Na3Ag2AuCl6 (C2/m) was studied in HSE, where its electron effective mass m* equals 0.56 m₀. Experiment gives ZnS (P63mc) a band gap of 3.84 eV (6H). Within DFT-LDA, 6H-zinc sulfide (#186) is found to have a computed direct band gap of 1.915 eV. Ag2HgSnS4 (#121) was studied in r2SCAN+D3(BJ)-ATM, where its electron effective mass m* equals 0.07 m₀. Ca2AuIn (#123) was studied in PET-MAD-S 1.6 (machine-learned potential), where its mean atomic volume equals 25.9 Å^3/atom. Within r2SCAN+SOC, SrInN (#129) is found to have an average DOS within approximately ±0.2 eV of the Fermi level of 0.163 states/eV per atom. Mg2Ge2P3As (#5) was studied in GGA-PBEsol, where its directionally averaged hole effective mass (harmonic mean) equals 0.241 m₀, its G_VRH equals 28.78 GPa, its isotropic Young's modulus in the Voigt–Reuss–Hill (VRH) scheme equals 75.28 GPa, its maximum zone-centre vibrational frequency of the computational cell equals 375.8 1/cm, its VRH Poisson's ratio equals 0.308 and its v_L (polycrystal) equals 5.581 km s⁻¹. Experimentally, NaGaO2 (Pna21) has a volume of 13.12 Å³/atom (diffraction). Within GGA-PBEsol, sodium gallate (#122) is found to have a mean atomic volume of 13.0 Å^3/atom. HgSn2Se2Te (#156) was studied in r2SCAN+SOC (remark: doubtful: it includes the strain energy of another functional's geometry), where its ΔE_f equals -0.26 eV atom⁻¹. Within GGA-PBEsol, RbClF2 (#166) is found to have a ΔE_f of -1.74 eV atom⁻¹. Within r²SCAN, Ga3PSb2 (P3m1) (+3% shear strain between [0001] and [11-20]) is found to have a lowest q = 0 optical phonon frequency ν_opt (minus sign if imaginary) of 43.71 1/cm. Within SCAN+rVV10, YTa2Si2C (#123) is found to have an average DOS within approximately ±0.2 eV of the Fermi level of 0.402 states/eV per atom. Measurements on unstrained Cu2ZnGeS4 (stannite, I-42m) find a band gap of 2.25 eV (300 K, direct). stannite copper zinc germanium sulfide (fixed Cu2ZnSnS4 cell) was studied in HISS, where its computed direct band gap equals 1.892 eV. Within HSE, CsKAg2ZrS4 (#3) is found to have a computed band gap of 2.88 eV. Ba2RuAlO6 (#225) was studied in DFT-LDA (remark: not the ground state), where its net magnetic moment μ equals 0.22 Bohr magnetons per atom. Sc5Co4Pd (#123) was studied in PBEsol+DMFT, where its computed band gap equals 0.00 eV. Within GGA-PBEsol, In7PSb6 (#119) (remark: without LO-TO splitting) is found to have a highest-frequency Γ mode without LO–TO splitting of 265 1/cm.